Calculated properties

(0001) α-gallium oxide surface, 6.8 Å film
functional: revTPSS
VBM depth below vacuum: 7.1 eV

Hf2S3Se (P3m1), Nb substituting for Hf (next to 6 S), under -1.5% of biaxial strain in the (0001) plane, 1 in 8
functional: HSE06
remark: doubtful: the step to a band edge, which was taken from another method's bands, may not hold here
calculated E_LUMO − E_HOMO: 0.000 eV

ordered W₀.₅Mo₀.₅S₀.₅Se₁.₅ (P3m1), neutral Mo antisite on the Se site (Mo_Se) (site 3 of 6), 36-atom cell, from the pure elements
functional: rev-vdW-DF2
defect formation energy: 4.7 eV

ordered Sr₂AlTa₀.₅Nb₀.₅O₆ (I4/mmm)
functional: SevenNet-0 (machine-learned potential)
cell volume per atom: 12 A^3/atom

Sn3GeSi2N8 (Pm)
functional: PBE
avg. distance from Si to its 4 NNs: 1.800 Å

(110) iridium oxide surface (P4₂/mnm), 6.3 Å film
functional: PBE
electronic DOS in a window of about ±0.2 eV centered on the Fermi energy: 0.660 states/eV per atom

PdPt5Ge3 (Amm2), (010) surface, 11.6 Å film
functional: PBE
remark: doubtful: it includes the strain energy of another functional's geometry
γ_surf: 1.3 J/m^2

rock-salt CsCl (Fm-3m), (001) surface, 3.4 Å film
functional: HSE06@PBE
electron affinity χ: 1.0 eV

ordered Si₀.₁₂₅Ge₀.₈₇₅ (P4̄3m)
functional: GFN1-xTB (tight binding)
transverse acoustic velocity v_T in polycrystalline form: 2.735 km s⁻¹
Debye temperature from elastic constants: 314.6 K

NbSiAs (P4/nmm), substitutional Al impurity at the As site (Al_As), 1 in 8
functional: r²SCAN
unit cell dimension a: 3.493 Å
unit-cell parameter c: 7.963 Å
⟨d_NN⟩ (dopant site, 9-fold coordination): 2.828 Å
relative change in volume per atom: -0.091 %

(001) zirconium dodecaboride surface (Fm3̄m), 7.4 Å film
functional: PBEsol
workfunction: 5.4 eV

Ta2AsP (Imm2), (010) surface, 5.1 Å film
functional: PBE
workfunction: 4.5 eV

ordered In₀.₅Ga₀.₅Se₀.₅Te₀.₅ (Cm)
functional: PBE+D3(BJ)
conduction-band effective mass: 0.10 m₀

(100) Ni₂CuSn surface (Ama2), 8.5 Å film
functional: r2SCAN+rVV10
workfunction: 4.8 eV

MgHfSi₂O₇ (C2), substitutional Al impurity at the Si site (Al_Si), 1 in 6
functional: r²SCAN
net spin magnetic moment per cell: 1 μ_B
maximum site-projected spin moment: 0.354 μ_B

2H-WS2 (P63/mmc)
functional: rev-vdW-DF2
cell volume per atom: 18 A^3/atom
lab value: volume = 17.68 Å³/atom (diffraction)

(111) vacancy-ordered double perovskite rubidium hexabromostannate surface (Fm3̄m), 6.4 Å film
functional: HSE06
calculated E_gap: 2.8 eV

NaSrAs (P-62m), (10-10) surface, 13.5 Å film
functional: PBE0@PBE
VBM depth below vacuum: 3.6 eV

PdPt5ZnAl (I212121)
functional: PBEsol
ΔH_f: -0.5 eV atom⁻¹

PVO₄ (I4̄)
functional: PET-OMat-S (machine-learned potential)
bulk elastic modulus: 14 GPa

MoP (P-6m2), (11-20) surface, 9.7 Å film
functional: LDA
workfunction: 5.0 eV

WMoS4 (R3m), neutral W-on-Mo antisite, 24-atom cell
functional: HSE06@PBE
calculated largest energy gap near the Fermi level: 1.334 eV
calculated E_LUMO − E_HOMO: 1.334 eV
lab value: Mo0.5W0.5S2 (R3m): optical gap = 1.87 eV (nanostructure, 1 layer, 295 K, reflectance contrast)

Ge₂InSbTe₅ (P3m1), neutral Sb vacancy (V_Sb), 36-atom cell
functional: rVV10
remark: doubtful
electronic DOS in a window of about ±0.4 eV centered on the Fermi energy: 0.357 states/eV per atom

ordered HgTe₀.₂₅Se₀.₇₅ (P4̄3m)
functional: PET-MAD-S 1.6+D3(BJ) (machine-learned potential)
ΔH_f: -0.2 eV atom⁻¹